Q: What does DFT (r2SCAN) give for Ta substituting for W in Sr2CaWN4 [Pmn21] (1 in 4)?
A: The substitution energy is 0.66 eV.

Q: What does HISS give for orthorhombic AlAgO2?
A: The calculated widest gap near the Fermi level is 3.253 eV and the calculated gap between filled and empty levels is 3.253 eV.
In the lab, it shows a band gap of 2.95 eV (powder).

Task: estimate the hybrid DFT (HSE06) result for an yttrium dopant on a scandium site in scandium indium telluride (ScInTe3) [Cc, #9] (1 in 6) (remark: doubtful: it includes the strain energy of another functional's geometry).
Answer: substitution energy -0.52 eV

Q: What does DFT (PBEsol) give for AgAl [Pmmn]?
A: The density of states within about 0.2 eV of the Fermi level is 0.234 states/eV per atom and the mean Fermi velocity is 8.609 10⁵ m/s.

Task: estimate the MS1 result for a neutral antimony vacancy in HSbS2 [P-1, #2] (32-atom cell).
Answer: net spin moment of the cell 0.999 μB and largest spin moment on one atom 0.137 μB

Q: What does DFT (PBEsol) give for a selenium dopant on a sulfur site in AgHS [C2/m, #12] (1 in 16)?
A: The substitution energy is 0.29 eV.

Task: estimate the HSEsol result for intermetallic Ba3Sr3La2In8 [I4/mmm, #139].
Answer: density of states within about 0.4 eV of the Fermi level 0.503 states/eV per atom

Task: estimate the hybrid DFT (HSE06) result for Mg24B47C [R32, #155].
Answer: density of states within about 0.4 eV of the Fermi level 0.173 states/eV per atom